| Crystal | Symmetry | Case | Theory | Remark | ΔE<sub>f</sub> [eV atom⁻¹] | experiment |
|---|---|---|---|---|---|---|
| SnZrSTe<sub>2</sub>Se | - | nanosheet | LDA | - | -0.59 | - |
| thortveitite-type Cd2As2O7 | C2/m | - | MACE-MPA-0 (machine-learned potential) | - | -1.40 | - |
| cubic lithium arsenide | Fm-3m, No. 225 | - | PBE | - | -0.69 | Li3As (P63/mmc): formation enthalpy = -340 kJ/mol |
| monoclinic SnZrS<sub>2</sub>Se<sub>2</sub> | Pm, No. 6 | nanosheet, 1L | rev-vdW-DF2 | doubtful: it includes the strain energy of another functional's geometry | -0.86 | - |
| monoclinic Al<sub>3</sub>In<sub>2</sub>Y<sub>3</sub>N<sub>8</sub> | Cm, No. 8 | - | LDA | doubtful: it includes the strain energy of another functional's geometry | -1.19 | - |
| Al6PAs5 | Pm | - | PBEsol | - | -0.45 | - |
| Li3AgPd2H4 | Amm2 | - | r2SCAN | - | -0.34 | - |
| orthorhombic Sn<sub>2</sub>CuAu | Pnnm, No. 58 | - | MACE-MPA-0 (machine-learned potential) | - | -0.11 | - |
| monoclinic Pd<sub>4</sub>SiGe<sub>3</sub> | Pm, No. 6 | - | PET-MAD-S 1.6 (machine-learned potential) | - | -0.43 | - |
| Ta2NbCr3N6 | P31m | - | r2SCAN | - | -0.75 | - |
| monoclinic Cd<sub>2</sub>Mg<sub>2</sub>SeTe<sub>3</sub> | C2, No. 5 | - | r2SCAN | - | -0.88 | - |
| tetragonal ZrHfSiGeO<sub>8</sub> | I-4, No. 82 | - | r2SCAN+rVV10 | doubtful: it includes the strain energy of another functional's geometry | -3.16 | - |
| cubic FeAl<sub>3</sub>Co<sub>4</sub> | Im-3m, No. 229 | - | LDA | - | -0.50 | - |
| D019 SnMg<sub>3</sub> | - | - | PET-MAD-S 1.6 (machine-learned potential) | - | -0.12 | - |
| cubic Sc<sub>4</sub>C<sub>3</sub>N | Pm-3m, No. 221 | - | MACE-MPA-0 (machine-learned potential) | - | -0.59 | - |
| BaSnHfZrO6 | Fmm2 | - | r2SCAN | doubtful: it includes the strain energy of another functional's geometry | -3.18 | - |
| cubic Cs<sub>4</sub>IBr<sub>3</sub> | Im-3m, No. 229 | - | MS2 | - | -1.89 | - |
| monoclinic Ga<sub>2</sub>In<sub>4</sub>Se<sub>3</sub>S<sub>3</sub> | Cm, No. 8 | - | LDA | doubtful: it includes the strain energy of another functional's geometry | -0.51 | - |
| tetragonal HgNa<sub>2</sub>O<sub>2</sub> | I4/mmm, No. 139 | - | PBE | - | -1.07 | - |
| monoclinic hafnium titanate | C2/m, No. 12 | - | PBE | - | -3.22 | HfTiO4 (orthorhombic alpha-PbO2 type, disordered, Pbcn): formation enthalpy = -2034 kJ/mol (powder, 298 K, oxide-melt solution calorimetry with tabulated oxide enthalpies) |
| cubic Mg<sub>4</sub>Li<sub>4</sub>As<sub>3</sub>P | P-43m, No. 215 | - | PBEsol+D3(BJ) | doubtful: it includes the strain energy of another functional's geometry | -0.75 | - |
| InSbSeTe2 | R3m | sheet, 1 layer | PBE+D3(BJ) | - | -0.17 | - |
| monoclinic Mo<sub>2</sub>Ta<sub>2</sub>HfC<sub>5</sub> | C2/m, No. 12 | - | PBE | - | -0.45 | - |
| orthorhombic NbZrHfN<sub>3</sub> | Imm2, No. 44 | - | PET-MAD-S 1.6 (machine-learned potential) | - | -1.69 | - |